Computed values

r2SCAN+rVV10 gives monoclinic AcSn2Br7 (No. 11) a formation enthalpy of -1.40 eV per atom.

r2SCAN predicts that hexagonal NbSi2N4 (No. 194) (remark: the magnetic order is undecided) has a magnetization M of 0.14 μB/atom.

r2SCAN+rVV10 gives orthorhombic VOF2·H2O (No. 44) a density of 2.67 g/cm3 and an E_coh of 4.57 eV per atom.

PBE gives orthorhombic Pb2MgF6 (No. 41) a magnetization M of 0.00 μB/atom.

r2SCAN+rVV10 predicts that triclinic RbBeB3O6 (No. 1) has a calculated bandgap energy of 6.26 eV.

r2SCAN gives tetragonal LuFeGa5 (No. 123) a formation enthalpy of -0.36 eV per atom.

r2SCAN gives rhombohedral Pb3Ta4O13 (No. 160) a shear modulus of elasticity of 81 GPa and a Young modulus of 200 GPa.

r2SCAN gives Re3B (Pnma) a formation enthalpy of -0.21 eV per atom.

r2SCAN+rVV10 gives hexagonal TlSnSbSe3 (No. 173) a ΔE vs. competing phases of 49 meV atom⁻¹.

r2SCAN predicts that monoclinic NaMnF4 (No. 13) has a density of 3.35 g/cm3 and an E_coh of 4.24 eV per atom.

r2SCAN predicts that tetragonal HfTa4C5 (No. 87) has a density of 14.10 g/cm3, a ΔE vs. competing phases of 3 meV atom⁻¹, an E_coh of 8.41 eV per atom and a density of states at the Fermi level of 0.28 per eV per atom.

r2SCAN predicts that orthorhombic Na3Pd2Sb (No. 38) has a density of 5.16 g/cm3, a ΔE vs. competing phases of 127 meV atom⁻¹, an E_coh of 2.66 eV per atom and a density of states at the Fermi level of 0.21 per eV per atom.

r2SCAN+rVV10 gives RbMn2AsS (Cmmm) a magnetization M of 0.00 μB/atom.

r2SCAN gives UAs (R-3m) a formation enthalpy of -1.20 eV per atom. When UAs (Fm-3m) is measured, the formation enthalpy is -234.3 kJ/mol (298.15 K, National Bureau of Standards selected thermochemical value).

HSE06 predicts that KBa2Nb3O10 (I4mm) has a calculated Eg (direct) of 2.93 eV.

PBE predicts that orthorhombic Li2BeCl4 (No. 40) has a formation enthalpy of -1.67 eV per atom. As measured, Li2BeCl4 (phase not stated) has a formation enthalpy of -1320 kJ/mol (298 K).

PBE gives cubic CsBF4 (No. 216) a density of 2.97 g/cm3, a ΔE vs. competing phases of 15 meV atom⁻¹ and an E_coh of 4.96 eV per atom. As measured, CsBF4 (barite type, Pnma) has a density of 3.305 g/cm³.

r2SCAN gives monoclinic Rb3Ir4Te8 (No. 10) a magnetization M of 0.00 μB/atom.

r2SCAN+rVV10 predicts that Pd2SeS4 (Cmcm) has a volume of 19.6 Å³/atom.

r2SCAN+rVV10 predicts that orthorhombic ScF3 (No. 65) has a calculated Eg (direct) of 7.19 eV.

r2SCAN predicts that cubic LuScPt2 (No. 225) has a shear modulus of elasticity of 35 GPa and a Young modulus of 97 GPa.

r2SCAN predicts that YNpCN (P4/nmm) has a formation enthalpy of -1.06 eV per atom.

HSE06 gives hexagonal CsLuTe2 (No. 194) a calculated Eg (direct) of 2.68 eV.

r2SCAN predicts that monoclinic YbScNiSi2 (No. 12) has a density of 6.40 g/cm3, a ΔE vs. competing phases of 48 meV atom⁻¹, an E_coh of 4.80 eV per atom and a density of states at the Fermi level of 0.62 per eV per atom.